DFT results

ordered Ge0.75Si0.25 (space group P-4m2, tetragonal), biaxial ε∥ = +1.5%, (001) plane
functional: vdW-DF-cx
remark: doubtful: the gap is so narrow that the bands may be crossed or inverted
calculated E_gap: 0.06 eV

rutile-type rhodium dioxide, biaxial ε∥ = -1.5%, (110) plane
functional: r2SCAN meta-GGA
near-Fermi-level density of states (DOS, window half-width ≈ 0.2 eV): 0.584 states/eV per atom
polarization-averaged intraband plasma energy: 3.704 eV
(ρλ)_avg over directions: 11.24 10⁻¹⁶ Ω m²
energy difference ΔE with respect to the unstrained lattice: 9.705 meV per atom
⟨σ∥⟩ (tension positive): -10.39 GPa

chalcopyrite LiGaTe2 (space group I-42d)
functional: DFT (PBEsol)
bulk modulus K: 29 GPa

2H-tin disulfide (space group P-3m1, trigonal), under 1 GPa pressure
functional: PBE+D3(BJ)
V/N: 21.8 Å³ per atom

wurtzite AlN (space group P63mc), -2.25% biaxial strain in the (0001) plane
functional: PET-MAD-S 1.6+D3(BJ) (machine-learned potential)
average lattice thermal conductivity at 300 K: 345.1 W/mK
κL perpendicular to c at 300 K: 353.2 W/mK
κph ∥ c at 300 K: 329.0 W/mK
directionally averaged lattice thermal conductivity at 300 K without isotope scattering: 345.6 W/mK
experiment: unstrained AlN (P63mc): thermal conductivity = 285 W/(m K) (295 K), thermal conductivity = 250 W/(m K) (ceramic); unstrained AlN (wurtzite, P63mc): thermal conductivity = 180 W/(m K) (ceramic)

beta-cobalt aluminide, biaxially strained by +2.25% in the (111) plane, cell otherwise fixed
functional: BLYP
product of resistivity and electron mean free path in the ab plane: 16.92 10⁻¹⁶ Ω m²
ρλ product along [001]: 17.41 10⁻¹⁶ Ω m²
energy difference ΔE with respect to the unstrained lattice: 14.04 meV per atom
⟨σ∥⟩ (tension positive): 8.033 GPa

barium trisulfide (BaS3) (space group P-42_1m, tetragonal)
functional: PET-OMat-S (machine-learned potential)
V/N: 25.8 Å³ per atom
experiment: BaS3 (P21212): volume = 24.16 Å³/atom (diffraction)

Al3PN2 (space group Cmc21)
functional: PET-OMat-S (machine-learned potential)
average lattice thermal conductivity at 300 K: 57.96 W/mK
directionally averaged lattice thermal conductivity at 300 K without isotope scattering: 57.98 W/mK